Relaxed structures from a DFT study of N on O's site in PbZrO3 (Pbam)

They can include metastable forms and reference structures, such as a clean host or a free molecule. Learned potentials proposed many of the starting structures, and made any amorphous part.

A periodic cell (NO95Pb32Zr32, atomic moments summing to 0.7 μB), relaxed in r2SCAN:
160
Lattice="0 11.8259 -8.2202 0 -11.8259 -8.2202 -11.8314 0 -8.2202" pbc="T T T"
O -8.888 0.005 -22.455
Pb -10.662 1.444 -20.553
O -10.503 -1.85 -20.544
O -10.148 4.015 -20.537
O -5.912 0 -18.873
O -11.804 5.932 -18.703
O -11.827 -5.915 -18.626
O -8.868 -0.012 -18.642
Zr -10.406 -7.388 -18.492
Zr -10.297 -1.473 -18.492
Zr -7.451 1.461 -18.496
Zr -10.404 4.433 -18.495
O -11.639 -9.016 -18.257
O -6.121 -2.814 -18.254
O -5.721 2.811 -18.256
O -9.081 -3.118 -18.235
O -11.643 2.817 -18.243
O -8.671 3.096 -18.241
Pb -10.608 -10.335 -16.474
Pb -7.63 -7.451 -16.466
O -10.047 -7.07 -16.433
O -7.699 -4.793 -16.441
Pb -10.078 -4.389 -16.438
Pb -7.138 -1.539 -16.428
O -10.658 -1.134 -16.439
O -4.741 -1.13 -16.438
O -7.084 1.134 -16.438
O -1.182 1.143 -16.433
Pb -10.617 1.52 -16.433
Pb -4.706 1.518 -16.448
Pb -7.651 4.388 -16.437
O -10.05 4.771 -16.442
O -7.702 7.032 -16.434
Pb -10.086 7.438 -16.435
O -9.053 -3.088 -14.652
O -11.587 -9.076 -14.599
O -8.614 -8.729 -14.641
O -3.144 -3.093 -14.63
O -6.1 -2.827 -14.643
O -11.631 2.805 -14.622
O -5.702 2.796 -14.618
O -8.669 3.1 -14.621
O -2.708 3.145 -14.583
O -9.073 8.72 -14.621
Zr -7.433 -10.383 -14.385
Zr -10.349 -7.463 -14.386
Zr -4.495 -7.384 -14.387
Zr -7.344 -4.449 -14.367
Zr -10.298 -1.475 -14.372
Zr -4.381 -1.471 -14.382
Zr -7.452 1.458 -14.38
Zr -1.528 1.46 -14.381
Zr -10.41 4.441 -14.381
Zr -4.498 4.446 -14.386
Zr -7.343 7.376 -14.385
Zr -10.301 10.351 -14.379
O -5.925 -5.927 -14.252
O -8.879 -0.001 -14.238
O -2.976 0.018 -14.223
O -5.938 5.889 -14.228
O -8.888 -5.907 -13.992
O -2.965 -5.91 -14.006
O -5.923 -0.013 -14
O -0.024 -0.028 -13.989
O -8.881 5.908 -13.995
O -2.995 5.939 -13.987
Pb -10.16 -4.566 -12.38
Pb -1.776 4.484 -12.44
Pb -4.754 -10.351 -12.319
O -7.243 -9.986 -12.327
O -4.291 -7.747 -12.331
Pb -7.686 -7.393 -12.307
Pb -1.809 -7.386 -12.328
Pb -4.125 -4.454 -12.328
O -7.483 -4.081 -12.33
O -1.63 -4.084 -12.328
O -10.522 -1.833 -12.328
O -4.593 -1.847 -12.329
Pb -7.073 -1.488 -12.327
Pb -1.165 -1.482 -12.32
Pb -10.677 1.466 -12.327
Pb -4.753 1.46 -12.342
O -7.243 1.832 -12.331
O -1.317 1.857 -12.325
O -10.2 4.067 -12.326
O -4.266 4.062 -12.333
Pb -7.714 4.439 -12.345
Pb -10.032 7.372 -12.325
Pb -4.147 7.38 -12.299
O -7.554 7.744 -12.324
O -4.588 9.982 -12.325
Pb -7.072 10.342 -12.311
O -8.878 -5.916 -10.673
O -2.964 -5.912 -10.656
O -5.915 -0.005 -10.663
O -2.931 5.89 -10.681
O -11.828 0.006 -10.635
O -0.006 -0.014 -10.647
O -8.863 5.896 -10.65
O -5.919 -5.918 -10.401
O -8.875 -0.008 -10.42
O -2.951 -0.007 -10.428
O -5.894 5.919 -10.423
Zr -1.542 -10.347 -10.267
Zr -4.488 -7.382 -10.27
Zr -1.425 -4.45 -10.275
Zr -7.355 -4.448 -10.293
Zr -10.293 -1.486 -10.285
Zr -4.382 -1.466 -10.276
Zr -7.449 1.457 -10.279
Zr -1.534 1.473 -10.282
Zr -4.473 4.434 -10.286
Zr -7.333 7.366 -10.271
Zr -1.429 7.372 -10.28
Zr -4.381 10.356 -10.272
O -2.767 -8.727 -10.05
O -9.047 -3.083 -9.988
O -3.156 -3.1 -10.031
O -6.108 -2.821 -10.019
O -0.2 -2.818 -10.028
O -5.73 2.824 -10.031
O -8.687 3.079 -10.025
O -2.786 3.069 -9.989
O -3.168 8.713 -10.018
O -0.203 9.01 -10.033
Pb -1.708 -7.389 -8.198
O -4.124 -7.063 -8.212
O -1.804 -4.787 -8.22
Pb -4.203 -4.383 -8.247
Pb -7.144 -1.54 -8.233
Pb -1.21 -1.503 -8.238
O -10.661 -1.142 -8.217
O -4.748 -1.13 -8.221
O -7.083 1.124 -8.222
O -1.175 1.133 -8.219
Pb -4.684 1.529 -8.239
Pb -1.743 4.372 -8.215
O -4.128 4.781 -8.222
O -1.776 7.042 -8.225
Pb -4.181 7.436 -8.203
Pb -1.216 10.286 -8.217
O -3.189 -3.081 -6.438
O -6.119 -2.82 -6.406
O -0.176 -2.84 -6.426
O -5.695 2.792 -6.409
O -2.749 3.107 -6.404
O -0.19 8.996 -6.412
Zr -1.489 -4.375 -6.16
Zr -4.399 -1.452 -6.163
Zr -1.536 1.462 -6.162
Zr -1.423 7.372 -6.161
O -2.975 0.013 -6.015
O -0.006 5.9 -6.009
N -0.039 -5.956 -5.892
O -5.924 -0.01 -5.762
O -0.007 -0.008 -5.794
O -1.688 -4.016 -4.098
Pb -1.169 -1.432 -4.068
O -1.326 1.826 -4.108
O -2.952 -0.009 -2.204

A periodic cell (NO95Pb32Zr32, charge +2, atomic moments summing to 0.8 μB), relaxed in r2SCAN:
160
Lattice="0 11.8259 -8.2202 0 -11.8259 -8.2202 -11.8314 0 -8.2202" pbc="T T T"
O -8.938 0.056 -22.432
O -10.503 -1.843 -20.542
Pb -10.681 1.336 -20.53
O -5.962 -0.026 -18.86
O -8.901 0.013 -18.658
Zr -10.408 -7.391 -18.484
Zr -10.309 -1.479 -18.493
Zr -7.45 1.446 -18.499
Zr -10.428 4.461 -18.522
O -8.648 3.138 -18.375
O -11.624 2.806 -18.306
O -5.748 2.813 -18.255
O -11.665 -8.994 -18.228
O -9.029 -3.06 -18.249
O -6.094 -2.839 -18.236
Pb -10.614 -10.414 -16.555
Pb -7.563 -7.402 -16.514
Pb -10.141 -4.384 -16.544
Pb -7.116 -1.434 -16.522
Pb -4.697 1.541 -16.452
Pb -7.697 4.426 -16.463
Pb -10.061 7.387 -16.484
O -10.011 -7.014 -16.376
O -7.775 -4.842 -16.39
O -10.648 -1.156 -16.436
O -4.767 -1.091 -16.439
O -7.114 1.135 -16.443
O -1.186 1.13 -16.44
Pb -10.635 1.554 -16.442
O -10.108 4.676 -16.439
O -7.653 7.122 -16.438
O -3.115 -3.042 -14.685
O -11.538 -9.195 -14.619
O -8.579 -8.611 -14.554
O -9.127 -3.228 -14.569
O -6.047 -2.841 -14.646
O -11.63 2.784 -14.597
O -5.697 2.76 -14.603
O -8.673 3.111 -14.578
O -2.688 3.17 -14.556
O -9.05 8.745 -14.606
Zr -7.448 -10.378 -14.399
Zr -10.411 -7.611 -14.428
Zr -4.563 -7.349 -14.388
Zr -7.279 -4.309 -14.417
Zr -10.303 -1.498 -14.396
Zr -4.366 -1.443 -14.378
Zr -1.538 1.448 -14.395
Zr -7.465 1.467 -14.376
Zr -10.439 4.446 -14.375
Zr -4.518 4.458 -14.39
Zr -7.352 7.381 -14.376
Zr -10.306 10.332 -14.376
O -6.145 -6.034 -14.318
O -11.244 -5.472 -14.278
O -8.878 -0.028 -14.222
O -2.999 0.05 -14.233
O -6.034 5.82 -14.231
O -3.058 -5.87 -14.021
O -11.822 -0.001 -13.999
O -5.956 -0.036 -13.967
O -8.937 5.94 -14.038
O -3.164 6.044 -14.023
O -0.049 -0.048 -13.94
Pb -4.744 -10.342 -12.368
O -10.083 -7.462 -12.407
Pb -1.829 -7.416 -12.387
O -7.674 -4.366 -12.393
Pb -10.676 1.478 -12.384
Pb -4.762 1.486 -12.357
Pb -7.731 4.437 -12.377
O -7.216 -9.944 -12.333
O -4.359 -7.744 -12.342
Pb -4.098 -4.432 -12.264
O -1.675 -4.097 -12.327
O -10.534 -1.868 -12.327
O -4.55 -1.833 -12.335
Pb -1.187 -1.493 -12.315
Pb -7.075 -1.369 -12.263
O -7.255 1.836 -12.324
O -1.346 1.861 -12.335
O -10.233 4.101 -12.312
O -4.325 4.086 -12.323
Pb -1.872 4.336 -12.316
Pb -4.189 7.327 -12.32
Pb -10.047 7.363 -12.34
O -7.551 7.717 -12.309
O -4.584 10.006 -12.328
Pb -7.077 10.326 -12.331
Pb -7.627 -7.53 -12.17
Pb -10.083 -4.295 -12.088
O -5.94 -0.021 -10.683
O -0.011 -0.003 -10.678
O -2.988 -5.909 -10.639
O -11.817 0.011 -10.639
O -8.915 5.94 -10.619
O -3.045 5.965 -10.622
O -5.941 -5.956 -10.403
O -8.915 -5.88 -10.39
O -0.012 -5.922 -10.375
O -8.858 -0.022 -10.435
O -2.968 0.007 -10.417
O -5.984 5.863 -10.366
O -0.035 5.901 -10.413
Zr -1.545 -10.362 -10.285
Zr -4.489 -7.402 -10.28
Zr -7.325 -4.482 -10.29
Zr -1.428 -4.462 -10.269
Zr -4.371 -1.47 -10.282
Zr -10.322 -1.443 -10.271
Zr -7.457 1.483 -10.27
Zr -1.546 1.472 -10.284
Zr -4.512 4.443 -10.263
Zr -7.357 7.38 -10.266
Zr -1.452 7.365 -10.281
Zr -4.373 10.364 -10.285
O -2.794 -8.747 -10.078
O -9.087 -3.109 -10.126
O -6.129 -2.821 -10.096
O -2.768 3.112 -10.063
O -3.165 -3.111 -10.025
O -0.195 -2.828 -10.039
O -5.736 2.797 -10.013
O -8.704 3.088 -10.032
O -3.116 8.776 -9.964
O -0.17 8.962 -10.017
Pb -1.747 -7.436 -8.269
O -4.143 -7.097 -8.218
O -1.774 -4.788 -8.211
Pb -4.176 -4.412 -8.193
Pb -7.124 -1.567 -8.237
Pb -1.243 -1.519 -8.21
O -4.768 -1.153 -8.226
O -10.651 -1.14 -8.217
O -7.11 1.124 -8.215
O -1.173 1.173 -8.225
Pb -4.689 1.529 -8.215
Pb -1.758 4.391 -8.199
O -4.154 4.727 -8.211
O -1.79 7.015 -8.216
Pb -4.154 7.452 -8.24
Pb -1.247 10.238 -8.23
O -3.121 -3.056 -6.441
O -6.085 -2.843 -6.382
O -0.274 -2.726 -6.389
O -5.688 2.764 -6.406
O -0.184 8.975 -6.41
O -2.761 3.124 -6.347
Zr -1.485 -4.405 -6.152
Zr -4.395 -1.467 -6.162
Zr -1.545 1.474 -6.164
Zr -1.447 7.374 -6.165
N -0.453 -6.379 -6.08
O -2.971 0.008 -6.027
O -0.084 5.854 -6.004
O -5.953 -0.011 -5.781
Pb -1.176 -1.462 -4.177
O -1.634 -4.095 -4.114
O -1.323 1.832 -4.113
O -2.977 0.014 -2.202

A periodic cell (NO95Pb32Zr32, charge +5), relaxed in r2SCAN with forces of up to 0.11 eV/Å left:
160
Lattice="0 11.8259 -8.2202 0 -11.8259 -8.2202 -11.8314 0 -8.2202" pbc="T T T"
O -8.858 0.01 -22.463
O -11.788 -0.019 -22.142
O -10.424 -1.842 -20.536
Pb -10.672 1.328 -20.514
O -11.797 0.018 -18.877
O -5.856 0.058 -18.839
O -8.838 -0.024 -18.658
O -11.772 5.995 -18.669
Zr -10.378 -7.354 -18.474
O -11.759 -5.853 -18.465
Zr -7.367 -4.425 -18.458
Zr -10.277 -1.48 -18.503
Zr -7.437 1.452 -18.499
Zr -10.381 4.496 -18.507
O -11.698 2.907 -18.406
O -8.692 3.106 -18.392
O -6.133 -2.783 -18.282
O -11.741 -8.909 -18.163
O -9.07 -3.117 -18.226
O -5.8 2.914 -18.218
Pb -7.564 -7.342 -16.536
Pb -10.173 -4.361 -16.53
Pb -7.122 -1.412 -16.511
Pb -4.654 1.585 -16.483
O -7.757 -4.815 -16.385
O -4.7 -1.171 -16.442
O -10.629 -1.081 -16.44
O -1.147 1.01 -16.445
O -7.139 1.127 -16.446
Pb -10.603 1.596 -16.434
Pb -7.688 4.407 -16.449
O -10.113 4.701 -16.448
O -7.637 7.198 -16.432
Pb -10.035 7.388 -16.41
O -10.646 10.603 -16.446
O -10.016 -6.918 -16.292
O -2.958 2.875 -14.764
O -5.823 2.91 -14.676
O -11.593 -9.156 -14.649
O -8.606 -8.659 -14.586
O -9.117 -3.214 -14.567
O -6.066 -2.791 -14.623
O -11.654 2.83 -14.585
O -8.74 3.043 -14.619
O -3.188 -3.14 -14.516
O -0.224 -2.766 -14.505
O -9.113 8.651 -14.514
Zr -10.346 -7.707 -14.436
Zr -4.594 -7.324 -14.381
Zr -7.278 -4.279 -14.418
Zr -10.251 -1.444 -14.388
Zr -4.357 -1.427 -14.387
Zr -7.443 1.486 -14.38
Zr -1.564 1.469 -14.406
Zr -4.478 4.322 -14.389
Zr -10.405 4.449 -14.376
Zr -7.241 7.352 -14.378
Zr -10.272 10.351 -14.377
O -6.132 -6 -14.327
O -11.781 5.959 -14.253
O -5.688 6.03 -14.302
O -2.914 -5.994 -14.185
O -2.821 -0.126 -14.211
O -8.802 -0.037 -14.212
O -8.774 5.854 -14.09
O -11.757 0.03 -13.991
O -5.846 0.05 -13.971
O -10.076 -7.342 -12.459
Pb -1.826 -7.341 -12.465
Pb -1.192 -1.486 -12.453
Pb -9.999 7.461 -12.454
Pb -4.74 -10.296 -12.364
O -7.671 -4.35 -12.394
Pb -10.634 1.501 -12.418
O -7.195 -9.933 -12.332
O -4.303 -7.673 -12.332
Pb -4.085 -4.235 -12.346
O -1.664 -4.203 -12.316
O -10.457 -1.855 -12.339
O -4.561 -1.848 -12.33
Pb -7.083 -1.342 -12.262
Pb -4.743 1.45 -12.267
O -7.258 1.838 -12.317
O -1.379 1.819 -12.337
O -10.193 4.138 -12.293
O -4.167 4.214 -12.347
Pb -7.733 4.46 -12.339
O -7.524 7.697 -12.31
O -4.61 9.96 -12.325
Pb -7.098 10.274 -12.346
Pb -10.073 -4.262 -12.158
Pb -7.623 -7.479 -12.122
Pb -4.195 7.529 -12.126
Pb -1.654 4.228 -11.743
O -5.876 0.023 -10.703
O -11.719 0.071 -10.646
O -8.783 5.833 -10.551
O -2.769 -6.108 -10.483
O -2.907 5.88 -10.454
O -8.785 -5.966 -10.406
O -5.831 -5.827 -10.358
O -8.779 -0.078 -10.417
O -2.936 -0.053 -10.391
O -5.874 5.984 -10.354
Zr -1.522 -10.364 -10.284
Zr -4.5 -7.362 -10.285
Zr -7.333 -4.449 -10.301
Zr -1.405 -4.419 -10.257
Zr -10.277 -1.458 -10.285
Zr -4.392 -1.489 -10.257
Zr -1.531 1.391 -10.271
Zr -7.455 1.498 -10.259
Zr -4.521 4.484 -10.285
Zr -1.409 7.403 -10.295
Zr -4.386 10.401 -10.28
O -9.152 -3.194 -10.186
O -3.225 -3.195 -10.161
O -0.25 9.095 -10.178
O -6.176 -2.755 -10.125
O -5.751 2.848 -10.058
O -2.767 3.065 -10.063
O -3.234 8.662 -10.139
O -2.914 -8.897 -9.97
O -0.177 -2.796 -10.022
O -8.772 3.027 -9.954
Pb -1.719 -7.397 -8.626
Pb -10.62 1.389 -8.37
Pb -4.301 -4.503 -8.316
Pb -1.171 -1.395 -8.313
O -4.114 -6.984 -8.201
O -1.807 -4.667 -8.184
Pb -7.163 -1.528 -8.228
O -4.784 -1.172 -8.222
O -7.064 1.117 -8.213
O -1.135 1.155 -8.224
Pb -4.686 1.595 -8.215
O -4.209 4.678 -8.217
O -1.727 7.233 -8.23
Pb -4.132 7.448 -8.234
Pb -1.236 10.29 -8.212
Pb -1.83 4.428 -8.07
O -3.315 -3.148 -6.357
O -0.161 -2.718 -6.426
O -5.695 2.793 -6.395
O -2.799 3.05 -6.37
O -6.199 -2.719 -6.325
Zr -1.563 -4.035 -6.217
Zr -4.438 -1.407 -6.165
Zr -7.413 1.448 -6.166
Zr -1.407 7.392 -6.174
Zr -1.537 1.459 -6.141
N -1.328 -6.81 -5.957
O -2.445 -6.158 -5.993
O -0.298 -6.013 -6.043
O -2.921 -0.046 -6.023
O -5.89 0.047 -5.752
O -1.704 -4.168 -4.167
O -1.32 1.804 -4.097
Pb -1.162 -1.352 -3.999
O -2.824 -0.121 -2.237

A periodic cell (NO95Pb32Zr32, charge +4, atomic moments summing to 0.8 μB), relaxed in r2SCAN:
160
Lattice="0 11.8259 -8.2202 0 -11.8259 -8.2202 -11.8314 0 -8.2202" pbc="T T T"
O -8.866 0.024 -22.454
O -11.797 -0.028 -22.143
O -10.423 -1.841 -20.533
Pb -10.67 1.33 -20.516
O -11.806 0.015 -18.882
O -5.876 0.05 -18.852
O -8.85 -0.013 -18.652
O -11.78 5.999 -18.65
Zr -10.384 -7.355 -18.476
O -11.774 -5.859 -18.496
Zr -7.367 -4.424 -18.46
Zr -10.281 -1.476 -18.5
Zr -4.389 -1.412 -18.491
Zr -7.438 1.457 -18.495
Zr -10.386 4.492 -18.504
O -11.678 2.885 -18.366
O -8.685 3.115 -18.382
O -6.129 -2.789 -18.271
O -11.715 -8.932 -18.193
O -9.065 -3.105 -18.218
O -5.798 2.903 -18.226
Pb -7.574 -7.351 -16.516
Pb -10.175 -4.366 -16.523
Pb -7.127 -1.405 -16.508
O -1.143 1.025 -16.453
Pb -4.645 1.613 -16.469
O -7.764 -4.823 -16.383
O -10.632 -1.096 -16.436
O -4.713 -1.146 -16.439
O -7.132 1.138 -16.443
Pb -10.605 1.588 -16.44
Pb -7.674 4.401 -16.44
O -10.097 4.712 -16.445
O -7.632 7.188 -16.436
Pb -10.03 7.389 -16.408
O -10.637 10.619 -16.444
O -10.016 -6.951 -16.32
O -2.932 2.888 -14.789
O -11.556 -9.198 -14.658
O -5.788 2.916 -14.673
O -8.628 -8.618 -14.563
O -9.121 -3.215 -14.575
O -6.069 -2.781 -14.63
O -11.655 2.834 -14.6
O -8.723 3.058 -14.623
O -3.177 -3.12 -14.539
O -0.206 -2.777 -14.529
O -9.095 8.668 -14.525
Zr -7.43 -10.353 -14.388
Zr -10.416 -7.669 -14.436
Zr -4.585 -7.318 -14.379
Zr -7.276 -4.269 -14.422
Zr -10.258 -1.447 -14.384
Zr -4.353 -1.424 -14.384
Zr -7.437 1.488 -14.379
Zr -1.553 1.468 -14.407
Zr -10.404 4.447 -14.373
Zr -4.438 4.351 -14.386
Zr -7.241 7.353 -14.376
Zr -10.272 10.352 -14.373
O -6.129 -5.992 -14.318
O -5.683 6.03 -14.303
O -2.83 -0.106 -14.214
O -8.801 -0.038 -14.221
O -2.441 5.652 -14.163
O -11.781 5.957 -14.246
O -2.926 -5.975 -14.134
O -8.775 5.862 -14.084
O -11.762 0.021 -13.998
O -5.852 0.055 -13.976
Pb -4.739 -10.296 -12.365
O -10.104 -7.381 -12.446
Pb -1.832 -7.338 -12.442
O -7.668 -4.338 -12.401
Pb -1.19 -1.475 -12.426
Pb -10.644 1.501 -12.398
Pb -9.994 7.453 -12.447
Pb -7.089 10.29 -12.361
O -7.199 -9.931 -12.334
O -4.314 -7.698 -12.338
Pb -4.072 -4.26 -12.316
O -1.651 -4.163 -12.319
O -10.462 -1.862 -12.338
O -4.569 -1.833 -12.334
Pb -7.077 -1.351 -12.261
Pb -4.737 1.463 -12.275
O -1.367 1.83 -12.341
O -7.242 1.85 -12.321
O -10.191 4.136 -12.3
O -4.201 4.184 -12.338
Pb -7.728 4.458 -12.323
O -7.517 7.704 -12.311
O -4.602 9.974 -12.325
Pb -10.077 -4.28 -12.153
Pb -7.641 -7.481 -12.135
Pb -4.177 7.534 -12.126
Pb -1.663 4.289 -11.823
O -5.882 0.027 -10.697
O -11.723 0.067 -10.652
O -8.814 5.862 -10.575
O -2.826 -6.049 -10.548
O -2.935 5.913 -10.472
O -8.815 -5.943 -10.435
O -5.859 -5.849 -10.393
O -8.783 -0.067 -10.429
O -2.938 -0.037 -10.401
O -5.9 5.964 -10.355
Zr -1.526 -10.351 -10.286
Zr -4.5 -7.362 -10.286
Zr -7.334 -4.452 -10.301
Zr -1.407 -4.416 -10.26
Zr -10.279 -1.454 -10.286
Zr -4.387 -1.475 -10.266
Zr -1.535 1.424 -10.274
Zr -7.45 1.502 -10.263
Zr -4.518 4.484 -10.28
Zr -1.411 7.415 -10.276
O -9.147 -3.184 -10.181
O -3.221 -3.172 -10.167
O -6.177 -2.754 -10.139
O -3.232 8.687 -10.115
O -0.239 9.094 -10.142
O -2.91 -8.883 -10.01
O -0.177 -2.793 -10.02
O -5.745 2.842 -10.041
O -8.751 3.049 -9.989
O -2.776 3.07 -10.034
Pb -1.728 -7.369 -8.564
Pb -10.608 1.392 -8.376
Pb -4.263 -4.475 -8.292
Pb -1.172 -1.417 -8.29
O -4.115 -6.98 -8.221
O -1.822 -4.661 -8.206
Pb -7.148 -1.526 -8.224
O -4.768 -1.182 -8.224
O -7.084 1.131 -8.213
O -1.139 1.144 -8.228
Pb -4.684 1.598 -8.207
O -4.197 4.705 -8.21
O -1.739 7.211 -8.221
Pb -4.135 7.454 -8.236
Pb -1.233 10.298 -8.204
Pb -1.821 4.405 -8.103
O -3.287 -3.16 -6.351
O -0.163 -2.752 -6.425
O -5.714 2.81 -6.408
O -2.801 3.048 -6.388
O -6.185 -2.726 -6.33
Zr -1.538 -4.12 -6.189
Zr -4.426 -1.421 -6.164
Zr -1.534 1.458 -6.151
Zr -1.408 7.397 -6.166
N -1.241 -6.85 -6.064
O -0.193 -5.935 -6.078
O -2.918 -0.051 -6.028
O -5.897 0.047 -5.774
O -1.707 -4.093 -4.128
O -1.312 1.802 -4.106
Pb -1.172 -1.369 -4.008
O -2.837 -0.103 -2.239

A periodic cell (NO47Pb16Zr16, charge +3, atomic moments summing to 1.5 μB), relaxed in r2SCAN with forces of up to 0.22 eV/Å left:
80
Lattice="-5.9157 0 8.2202 5.9157 0 8.2202 0 11.8259 0" pbc="T T T"
O -0.226 9.049 1.831
O 0.038 3.037 1.879
N -0.359 4.24 2.046
O 0.089 0.15 2.385
O 1.465 4.225 4.032
Pb 1.208 1.334 4.114
O -1.343 1.871 4.105
O -1.385 7.656 4.073
O 1.319 10.035 4.117
Pb -1.872 4.364 4.165
Pb 1.878 7.515 4.165
Pb -1.112 10.219 4.17
O 0.068 0.087 5.779
O 3.023 5.908 5.899
O -2.968 5.963 5.888
Zr 1.452 4.439 6.032
O 2.971 11.811 6.005
O -2.961 0.009 6.098
Zr -1.529 1.437 6.142
Zr -1.422 7.384 6.118
Zr -4.382 10.31 6.107
Zr 4.346 1.448 6.179
O 3.083 3.093 6.239
O 0.114 6.028 6.217
Zr 1.536 10.357 6.214
Zr -4.427 4.446 6.334
O 2.752 8.695 6.339
O -0.214 9.081 6.322
O -3.098 8.774 6.358
O 0.056 2.981 6.526
O -2.839 3.065 6.465
Pb -4.682 1.273 7.988
Pb 1.561 7.251 8.009
Pb -1.321 4.246 8.099
Pb 4.081 4.439 8.125
O -1.182 1.102 8.2
O 4.698 1.271 8.246
O 1.749 4.804 8.205
O 4.308 7.022 8.247
O -1.669 7.246 8.233
Pb -4.071 7.49 8.238
Pb -1.308 10.282 8.17
Pb 4.713 10.309 8.208
O -4.723 10.695 8.217
O 1.145 10.674 8.216
Pb 1.174 1.498 8.267
O -4.376 4.907 8.315
O -2.748 2.997 9.917
O 0.058 3.001 9.882
O 2.698 8.73 10.043
O 3.06 3.018 10.098
O -3.14 8.775 10.107
O -0.309 9.189 10.166
Zr -1.491 1.399 10.281
Zr 4.279 1.352 10.304
Zr 1.476 4.422 10.28
Zr -3.972 4.453 10.28
Zr -1.351 7.417 10.262
Zr 4.231 7.559 10.25
Zr -4.39 10.359 10.274
Zr 1.462 10.372 10.267
O 0.165 6.067 10.448
O 3.024 11.69 10.422
O -2.9 11.779 10.449
O 0.187 0.21 10.539
O 3.094 5.852 10.621
O -2.925 6.069 10.57
O -1.265 1.806 12.324
O -1.615 7.816 12.348
O 1.231 10.131 12.331
Pb -1.249 10.216 12.269
Pb 1.172 1.442 12.406
O 1.575 4.231 12.359
Pb 1.592 7.125 12.398
Pb -1.346 4.329 12.703
O 0.061 5.992 14.084
O 0.151 0.218 14.237
Zr -1.407 7.397 14.435
O -0.001 3.062 14.475
O -0.206 9.077 14.606

A periodic cell (NO47Pb16Zr16, charge +5), relaxed in HSE06 with forces of up to 0.17 eV/Å left:
80
Lattice="-5.9157 0 8.2202 5.9157 0 8.2202 0 11.8259 0" pbc="T T T"
O 0.261 2.671 1.847
O -0.116 9.134 1.911
O -0.305 5.795 2.144
N -1.319 5.053 2.195
O 0.125 11.819 2.512
O 1.777 4.533 3.985
Pb 1.181 1.338 4.095
O -1.332 1.738 4.129
O -1.668 7.599 4.084
Pb 1.847 7.675 4.141
O 1.461 10.011 4.121
Pb -1.127 10.532 4.071
Pb -1.76 4.156 4.601
O 0.116 0.028 5.784
O 3.126 11.71 6.017
Zr 1.435 4.501 6.084
O -2.788 5.793 6.086
O 3.159 5.763 6.124
Zr -1.372 7.405 6.134
O -2.837 11.756 6.091
Zr -1.467 1.409 6.221
O 3.119 3.033 6.213
Zr -4.47 4.512 6.219
O 0.121 6.018 6.172
O 2.735 8.623 6.222
Zr -4.31 10.374 6.154
Zr 1.587 10.367 6.187
O 0.126 2.953 6.312
O -3.169 8.644 6.307
O -2.774 3.027 6.37
O -0.142 9.012 6.414
Pb 4.139 4.402 7.809
Pb 1.745 7.336 8.024
Pb -4.697 1.42 8.069
Pb -1.635 4.552 8.12
Pb 4.768 10.445 8.112
O -1.094 1.139 8.236
O 4.794 1.099 8.193
Pb 1.28 1.663 8.217
O 1.788 4.666 8.209
O 4.237 7.27 8.245
Pb -4.097 7.474 8.175
Pb -1.116 10.35 8.175
O -4.684 10.645 8.213
O 1.25 10.691 8.219
O -1.757 7.101 8.296
O -4.105 4.849 8.378
O 0.167 2.877 10.042
O 2.974 2.871 10.044
O 2.67 8.686 10.135
O -0.136 9.098 10.098
O -2.675 3.162 10.157
Zr -4.408 4.099 10.238
Zr 4.41 7.82 10.225
O -3.134 8.609 10.168
Zr -1.459 1.447 10.278
Zr 4.372 1.494 10.268
Zr 1.413 4.356 10.271
O 0.076 5.937 10.304
Zr -1.218 7.527 10.264
Zr -4.273 10.377 10.277
Zr 1.579 10.454 10.27
O -2.869 0.009 10.416
O 3.508 5.691 10.389
O 3.168 11.681 10.399
O 0.128 0.089 10.678
O -1.226 1.855 12.332
O -1.688 7.435 12.274
O 1.431 10.009 12.336
Pb 1.227 1.528 12.352
Pb -1.698 4.329 12.436
O 1.734 4.266 12.35
Pb -1.087 10.411 12.418
Pb 1.809 7.604 12.48
O 0.125 0.058 14.046
Zr -1.493 1.439 14.347
O 0.116 5.996 14.344
Zr -1.366 7.4 14.39
O -0.187 9.072 14.432
O 0.156 2.92 14.616

A periodic cell (NO47Pb16Zr16, charge +4, net moment 1 μB), relaxed in HSE06 with forces of up to 0.16 eV/Å left:
80
Lattice="-5.9157 0 8.2202 5.9157 0 8.2202 0 11.8259 0" pbc="T T T"
O 0.275 2.635 1.826
O -0.11 9.083 1.908
Zr 1.424 4.148 2.016
O -0.241 5.827 2.124
N -1.299 4.974 2.151
O 0.118 11.799 2.506
O 1.76 4.5 3.997
Pb 1.174 1.334 4.095
O -1.321 1.764 4.119
O -1.659 7.653 4.13
O 1.442 10 4.12
Pb -1.112 10.481 4.069
Pb 1.848 7.664 4.156
Pb -1.726 4.258 4.556
O 0.104 0.027 5.799
O 3.113 11.724 5.984
Zr 4.417 1.449 6.148
Zr 1.436 4.498 6.106
O -2.842 5.848 6.068
O 3.118 5.808 6.113
O 0.093 6.006 6.139
O -2.847 11.777 6.097
Zr -1.473 1.442 6.198
O 3.133 3.044 6.179
Zr -4.466 4.497 6.207
Zr -1.374 7.421 6.177
O 2.74 8.645 6.204
Zr -4.308 10.381 6.151
Zr 1.589 10.376 6.188
O 0.141 2.937 6.327
O -3.171 8.667 6.343
O -2.773 3.043 6.408
O -0.139 9.02 6.423
Pb 4.16 4.463 7.854
Pb -4.69 1.429 8.067
Pb -1.665 4.475 8.136
Pb 1.788 7.353 8.056
Pb 4.777 10.384 8.147
O 4.785 1.094 8.192
O -1.115 1.176 8.237
Pb 1.274 1.695 8.245
O 1.784 4.641 8.201
O 4.221 7.302 8.207
Pb -4.115 7.459 8.176
Pb -1.109 10.378 8.174
O -4.689 10.625 8.214
O 1.269 10.671 8.221
O -1.77 7.088 8.309
O -4.09 4.823 8.356
O 2.952 2.837 10.032
O 0.165 2.906 10.051
O 2.699 8.663 10.147
O -0.119 9.106 10.089
O -2.706 3.184 10.161
Zr 4.445 7.699 10.25
O -3.131 8.614 10.164
Zr -1.47 1.471 10.276
Zr 4.376 1.48 10.266
Zr 1.451 4.396 10.283
O 0.14 5.984 10.309
Zr -1.197 7.533 10.259
Zr -4.276 10.373 10.278
Zr 1.597 10.441 10.273
O -2.866 0.01 10.412
O 3.448 5.678 10.405
O 3.17 11.677 10.41
O 0.126 0.088 10.649
Pb 1.214 1.538 12.327
O -1.227 1.842 12.328
O -1.689 7.416 12.256
O 1.445 10.014 12.332
O 1.723 4.239 12.362
Pb -1.744 4.299 12.447
Pb -1.077 10.441 12.414
Pb 1.853 7.582 12.475
O 0.111 0.051 14.03
O 0.089 5.971 14.352
Zr -1.364 7.408 14.361
O -0.18 9.071 14.436
O 0.173 2.892 14.617
